1. MgGe2 [R-3m]: r2SCAN+SOC density of states within about 0.4 eV of the Fermi level 0.229 states/eV per atom
2. AlB2-type CrB2: r2SCAN+rVV10 density of states within about 0.4 eV of the Fermi level 0.400 states/eV per atom, spin polarisation near the Fermi level 63.29 %, largest spin moment on one atom 2.058 μB [measured: ordered moment = 0.5 μB (for Cr, in a cycloidal order, by neutron scattering, on a very thin sample)]
3. BiTi2Hf2Sb [I4mm]: revTPSS density of states within about 0.4 eV of the Fermi level 0.720 states/eV per atom
4. Au2V [Cmcm]: rev-vdW-DF2 density of states within about 0.4 eV of the Fermi level 0.962 states/eV per atom, largest spin moment on one atom 1.810 μB
5. Sc4Pd3AuAg4 [Imm2]: HSEsol density of states within about 0.4 eV of the Fermi level 0.417 states/eV per atom, energy of mixing from ScAuAg and ScPdAg in the I4mm structure -0.896 meV/atom
6. Ni3Pt6NbSc2 [C2/m]: DFT (r2SCAN) density of states within about 0.4 eV of the Fermi level 0.480 states/eV per atom, highest zone-centre vibration of the computed cell 276.2 cm⁻¹, energy of mixing from ScPt2Ni and NbPt2Ni in the P4/mmm structure -65.46 meV/atom
7. ZnNiLa2B [P4/mmm]: DFT (r2SCAN) density of states within about 0.4 eV of the Fermi level 0.754 states/eV per atom, highest zone-centre vibration of the computed cell 726.9 cm⁻¹
8. MoPbO2 [C2/m]: r2SCAN+rVV10 density of states within about 0.4 eV of the Fermi level 0.451 states/eV per atom, shear modulus (Hill average) 25.84 GPa, Young's modulus (Hill average) 71.93 GPa, highest zone-centre vibration of the computed cell 462.5 cm⁻¹, largest spin moment on one atom 1.757 μB, Poisson's ratio (Hill average) 0.392